| crystal | symmetry | case | measured | functional | remark | result |
|---|---|---|---|---|---|---|
| ScNbP2 | R-3m, no. 166 | in the unit cell of ScZrP2 | - | HSE06 | without LO-TO splitting | highest zone-center phonon 344 cm-1 |
| TaIr | P4/mmm, no. 123 | uniaxial [100] strain of +1% | - | HSE06 | - | lowest optical phonon at the zone centre (negative if imaginary) 123.7 cm⁻¹ |
| Mg3ZnO4 | Pmm2 | +3% biaxial strain in the (001) plane | - | rigid-ion Morse (force field) | - | energy relative to the unstrained cell 8.330 meV/atom; mean in-plane stress, positive in tension 3.819 GPa |
| KYPo2 | P63/mmc | - | - | PET-MAD-S 1.6 (machine-learned potential) | - | formation energy -1.4 eV/atom |
| ordered Sn0.5Ge0.25Si0.25 | P3m1, no. 156 | - | - | HSE06 | - | elastic Debye temperature 290.2 K |
| NbW4Mo | C2/m, no. 12 | at 2 GPa | - | GGA-PBEsol | without LO-TO splitting | highest zone-center phonon 274 cm-1 |
| MgAgF3 | R-3, no. 148 | - | - | HSE06 | - | computed smallest direct gap 3.890 eV |
| WS (tungsten monosulfide) | I41md, no. 109 | in the unit cell of NbS | - | optB86b-vdW | - | density of states within about 0.2 eV of the Fermi level 0.816 states/eV per atom; mean Fermi velocity 3.895 10⁵ m/s |
| SnO2 | Ibam | at 6 GPa | SnO2 (P42/mnm) at ambient pressure: volume = 11.92 Å³/atom (diffraction) | PBEsol+D3(BJ) | - | volume 12 Å³/atom |
| ZnIn2SnN4 | I-4 | - | - | mBEEF | doubtful: the gap is so narrow that the bands may be crossed or inverted | computed band gap 0.0 eV |
| HfSnO4 | Cmmm, no. 65 | - | - | r²SCAN | without LO-TO splitting | highest zone-center phonon 785 cm-1 |
| ZnO (zinc oxide) | - | sheared by +4.5% between the [1-100] and [11-20] axes | unstrained ZnO (P63mc): band gap = 3.37 eV (powder, 10 K, photoluminescence) | HSE06 | - | computed band gap 2.5 eV |
| Na2HgSnSeS3 | P1 | - | - | DD-RSH-CAM | - | computed band gap 3.1 eV |
| Li6YLuAs4 | C2/m, no. 12 | - | - | N12 | - | volume 16 Å³/atom |
| BiSeBr (bismuth selenobromide) | P63mc, no. 186 | (0001) biaxial strain, ε = +1.5% | unstrained BiSeBr (Pnma): optical gap = 1.54 eV (light polarised E perpendicular to c) | HSE06+D3 | - | computed band gap 1.9 eV |
| ordered Rb0.25K0.5Na0.25Br | P2/m, no. 10 | under biaxial strain of +3% in the (001) plane, other dimensions fixed | - | r²SCAN+D3(BJ)-ATM | - | energy relative to the unstrained cell 6.850 meV/atom; mean in-plane stress, positive in tension 0.994 GPa |
| CaPdTe | F-43m, no. 216 | - | - | rVV10 | - | formation energy -1.1 eV/atom |
| Na3PS3 | R3m, no. 160 | - | - | GGA-PBEsol | - | shear modulus (Hill average) 8.56 GPa; Young's modulus (Hill average) 22.85 GPa; elastic constant C11 32.16 GPa; elastic constant C12 8.39 GPa; elastic constant C13 22.36 GPa |
| Ba2Sn3O8 | C2/m | +1.5% biaxial strain in the (001) plane | - | HISS | - | volume 16 Å³/atom |
| MgZn2In2O6 | R3m, no. 160 | in the unit cell of CdZn2In2O6 | - | HSE06 | - | mean distance to the nearest neighbour 2.044 Å; mean distance from the Mg site to its 4 nearest neighbours 2.055 Å |
| LuAu2In2 | I4/mmm, no. 139 | in the unit cell of LaAu2In2 | - | r²SCAN | - | mean distance to the nearest neighbour 2.870 Å; mean distance from the Lu site to its 16 nearest neighbours 3.593 Å |
| SrCoO6Br | P312, no. 149 | uniaxial [0001] strain of +0.5% | - | HSE06 | - | computed smallest direct gap 3.124 eV |
| AuAlS2 | R-3m, no. 166 | - | - | evGW@r²SCAN | - | computed smallest direct gap 3.149 eV |
| InHfZn | I4mm, no. 107 | - | - | OFR2 | - | formation energy -0.1 eV/atom |
| Ni2PtMn | P4/mmm, no. 123 | in the unit cell of Ni2PtPd | - | r²SCAN | - | lowest optical phonon at the zone centre (negative if imaginary) 136.8 cm⁻¹ |
| KMgN3O6 | R3, no. 146 | - | - | SevenNet-0 (machine-learned potential) | - | formation energy -0.9 eV/atom |
| SnF4 (tin(IV) fluoride) | I-43m, no. 217 | at 6 GPa | - | HSE06+D3 | - | computed band gap 4.0 eV |
| Ta4CoSi | I422, no. 97 | uniaxial [110] strain of +1.6% | - | HSE03+SOC | - | density of states within about 0.2 eV of the Fermi level 0.741 states/eV per atom; energy relative to the unstrained cell 3.941 meV/atom; uniaxial stress, positive in tension 4.978 GPa |
| Pd5Sn | R32 | - | - | HSE06 | without LO-TO splitting | highest zone-center phonon 202 cm-1 |
| CuGaAl | P4/nmm, no. 129 | - | - | rVV10 | - | formation energy -0.1 eV/atom |
| TaF4 (tantalum tetrafluoride) | I4/mmm, no. 139 | (001) biaxial strain, ε = -1% | - | HSE06+D3(BJ) | without LO-TO splitting | highest zone-center phonon 667 cm-1 |
| TiRu4Al3 | P4/mmm, no. 123 | - | - | SCAN | - | density of states within about 0.2 eV of the Fermi level 0.657 states/eV per atom |